First-principles data

- Ca2Ge [P63/mmc]: PBEsol lattice parameter a 5.066 Å, unit cell dimension c 6.919 Å, density 3.300 g/cm3, ⟨dNN⟩ 3.082 Å
- NiPdSi2 [#11], +1.5% biaxial strain in the (001) plane: PBEsol lattice parameter a 8.016 Å, length of lattice vector b 3.452 Å, unit cell dimension c 7.851 Å, density 6.795 g/cm3, ⟨dNN⟩ 2.349 Å, minimum first-shell distance around Si 2.321 Å
- SnGeSe4 [#12], P-3m1 order: PBE+D3(BJ) lattice parameter a 13.43 Å, length of lattice vector b 3.736 Å, unit cell dimension c 6.470 Å, density 5.923 g/cm3, ⟨dNN⟩ 2.659 Å
- NaKCl2 [#164]: PBE lattice parameter a 4.163 Å, unit cell dimension c 7.323 Å, density 2.009 g/cm3, ⟨dNN⟩ 2.967 Å, minimum first-shell distance around K 3.142 Å, longest K bond length in the first coordination shell 3.142 Å [experiment: Na0.5K0.5Cl (alloy, Fm-3m): density = 2.0368 g/cm³ (directly measured bulk density, includes Schottky defects)]
- Mo2N (dimolybdenum nitride) [#166], +1.5% uniaxial strain along [0001]: PBEsol lattice parameter a 2.858 Å, unit cell dimension c 14.99 Å, density 9.673 g/cm3, ⟨dNN⟩ 2.132 Å, minimum first-shell distance around Mo 2.132 Å, longest Mo bond length in the first coordination shell 2.132 Å [experiment: unstrained Mo2N (cubic, Fm-3m): density = 9.46 g/cm³ (298 K)]
- WTiS4 [Imma], at 20 GPa: r2SCAN lattice parameter a 6.264 Å, length of lattice vector b 6.539 Å, unit cell dimension c 9.002 Å, density 6.484 g/cm3, ⟨dNN⟩ 2.348 Å, minimum first-shell distance around S 2.347 Å
- BaFe2PAs [I4mm], +3% biaxial strain in the (110) plane: PBEsol lattice parameter a 3.861 Å, unit cell dimension c 12.63 Å, density 6.266 g/cm3, ⟨dNN⟩ 2.441 Å, minimum first-shell distance around Ba 3.325 Å, longest Ba bond length in the first coordination shell 4.332 Å
- ZnSnN2 [R3m], +2% biaxial strain in the (0001) plane: r2SCAN lattice parameter a 3.459 Å, unit cell dimension c 16.23 Å, density 6.284 g/cm3, ⟨dNN⟩ 2.052 Å, minimum first-shell distance around Zn 2.063 Å, longest Zn bond length in the first coordination shell 2.104 Å
- ZrHfGa2P4F2 [#44], at 4 GPa: PBEsol lattice parameter a 3.743 Å, length of lattice vector b 14.82 Å, unit cell dimension c 6.481 Å, density 5.273 g/cm3, ⟨dNN⟩ 2.295 Å, minimum first-shell distance around F 2.161 Å
- Zn2HfSr [#123], +2% uniaxial strain along [001]: PBE lattice parameter a 3.453 Å, unit cell dimension c 7.600 Å, density 7.273 g/cm3, ⟨dNN⟩ 2.990 Å, minimum first-shell distance around Zn 2.870 Å, longest Zn bond length in the first coordination shell 3.018 Å
- VTiHfN3 [#107], -1.2% biaxial strain in the (001) plane: r2SCAN lattice parameter a 3.011 Å, unit cell dimension c 13.15 Å, density 8.895 g/cm3, ⟨dNN⟩ 2.067 Å, minimum first-shell distance around V 2.065 Å, longest V bond length in the first coordination shell 2.335 Å
- HfZrTi2O8 [C222], -1% uniaxial strain along [010]: PBEsol lattice parameter a 5.508 Å, length of lattice vector b 9.984 Å, unit cell dimension c 5.508 Å, density 5.410 g/cm3, ⟨dNN⟩ 1.976 Å, minimum first-shell distance around O 1.959 Å
- CdHgTe2 [P3m1], +1.2% uniaxial strain along [1-100]: PBE lattice parameter a 4.726 Å, unit cell dimension c 7.671 Å, density 6.416 g/cm3, ⟨dNN⟩ 2.876 Å, minimum first-shell distance around Te 2.872 Å, longest Te bond length in the first coordination shell 2.888 Å
- Rb2AgSbCl6 [Fm-3m], -2.4% biaxial strain in the (111) plane: r2SCAN lattice parameter a 10.55 Å, density 3.474 g/cm3, ⟨dNN⟩ 2.837 Å, minimum first-shell distance around Ag 2.648 Å, longest Ag bond length in the first coordination shell 2.648 Å, out-of-plane strain normal to (111) 3.031 %
- CuO [P42/mmc], +1.5% biaxial strain in the (001) plane: PBE lattice parameter a 2.988 Å, unit cell dimension c 5.110 Å, density 5.790 g/cm3, ⟨dNN⟩ 1.966 Å, minimum first-shell distance around O 1.966 Å, longest O bond length in the first coordination shell 1.966 Å [experiment: unstrained CuO (tenorite, C2/c): density = 6.5 g/cm³]
- NiCu2Zn [P4/mmm], at 1.5 GPa: PBEsol lattice parameter a 3.532 Å, unit cell dimension c 3.635 Å, density 9.196 g/cm3, ⟨dNN⟩ 2.498 Å, minimum first-shell distance around Zn 2.498 Å, longest Zn bond length in the first coordination shell 2.534 Å [experiment: NiCu2Zn (P4/mmm) at ambient pressure: a = 3.635, c = 3.635 Å]
- Ni2Pt2SiGe3 [#6], +1% uniaxial strain along [001]: PBEsol lattice parameter a 5.370 Å, length of lattice vector b 3.549 Å, unit cell dimension c 6.044 Å, density 10.86 g/cm3, ⟨dNN⟩ 2.375 Å, minimum first-shell distance around Pt 2.410 Å
- NbTiZrN3 [#44], -0.8% biaxial strain in the (001) plane: PBE lattice parameter a 3.096 Å, length of lattice vector b 4.397 Å, unit cell dimension c 9.495 Å, density 7.040 g/cm3, ⟨dNN⟩ 2.172 Å, minimum first-shell distance around N 2.121 Å
- Pb2NCl [#166]: PBE lattice parameter a 3.798 Å, unit cell dimension c 22.17 Å, density 8.345 g/cm3, ⟨dNN⟩ 2.742 Å
- Ni4La3SmSi4 [#99]: PBE lattice parameter a 4.143 Å, unit cell dimension c 13.77 Å
- FeB (iron monoboride) [#62], +2.4% uniaxial strain along [010]: PBEsol lattice parameter a 5.231 Å, length of lattice vector b 3.011 Å, unit cell dimension c 3.939 Å, density 7.135 g/cm3, ⟨dNN⟩ 1.960 Å, minimum first-shell distance around B 1.821 Å [experiment: FeB (Pnma): a = 5.505 Å (powder XRD, on the paper's own axes); unstrained FeB (Pnma): density = 6.71 g/cm³ (X-ray density)]
- MoF [#225], at 10 GPa: LDA lattice parameter a 4.509 Å, density 8.329 g/cm3, ⟨dNN⟩ 2.254 Å, ⟨dNN⟩ (Mo site, 6-fold coordination) 2.254 Å
- SnSiO4 [#20], +0.8% uniaxial strain along [100]: PBE lattice parameter a 7.493 Å, length of lattice vector b 7.424 Å, unit cell dimension c 7.561 Å, density 3.329 g/cm3, ⟨dNN⟩ 1.693 Å, minimum first-shell distance around Si 1.640 Å
- MgCr4S8 [R3m], +1.5% uniaxial strain along [11-20]: PBE lattice parameter a 6.899 Å, unit cell dimension c 17.26 Å, density 3.391 g/cm3, ⟨dNN⟩ 2.382 Å, minimum first-shell distance around Mg 2.510 Å, longest Mg bond length in the first coordination shell 2.561 Å
- Au2ClBr [#109], -1.2% biaxial strain in the (001) plane: PBE lattice parameter a 7.232 Å, unit cell dimension c 9.116 Å, density 7.095 g/cm3, ⟨dNN⟩ 2.356 Å, minimum first-shell distance around Br 2.437 Å, longest Br bond length in the first coordination shell 2.437 Å
- NbTaY2O8 [#5], +1.2% biaxial strain in the (010) plane: PBEsol lattice parameter a 7.043 Å, length of lattice vector b 10.80 Å, unit cell dimension c 5.107 Å, density 6.544 g/cm3, ⟨dNN⟩ 1.967 Å, minimum first-shell distance around Y 2.310 Å
- InGaZnO4 (IGZO) [#160]: PBEsol lattice parameter a 3.312 Å, unit cell dimension c 25.74 Å, density 6.393 g/cm3, ⟨dNN⟩ 1.982 Å [experiment: InGaZnO4 (amorphous): density = 5.9 g/cm³ (film, X-ray reflectivity)]
- GaInS2 [#187], +1.5% biaxial strain in the (0001) plane: PBE+D3(BJ) lattice parameter a 3.783 Å, unit cell dimension c 15.70 Å, density 4.244 g/cm3, ⟨dNN⟩ 2.455 Å, minimum first-shell distance around In 2.511 Å, longest In bond length in the first coordination shell 2.790 Å
- GaHfN2F [P-6m2]: PBEsol lattice parameter a 3.385 Å, unit cell dimension c 6.060 Å, density 8.154 g/cm3, ⟨dNN⟩ 1.966 Å
- NaCl-type SmO: PBE lattice parameter a 5.036 Å, density 8.652 g/cm3, ⟨dNN⟩ 2.518 Å, minimum first-shell distance around Sm 2.518 Å, longest Sm bond length in the first coordination shell 2.518 Å [experiment: a = 4.943 Å (rock salt, phase prepared at high pressure)]
- TaLaMg2O6 [#148], +2% biaxial strain in the (0001) plane: PBEsol lattice parameter a 5.678 Å, unit cell dimension c 14.09 Å, density 5.882 g/cm3, ⟨dNN⟩ 2.061 Å, minimum first-shell distance around La 2.421 Å, longest La bond length in the first coordination shell 2.421 Å
- ZnCd2MgO4 [#38], -2.4% biaxial strain in the (001) plane: PBEsol lattice parameter a 3.289 Å, length of lattice vector b 6.561 Å, unit cell dimension c 10.14 Å, density 5.745 g/cm3, ⟨dNN⟩ 2.024 Å, minimum first-shell distance around O 1.970 Å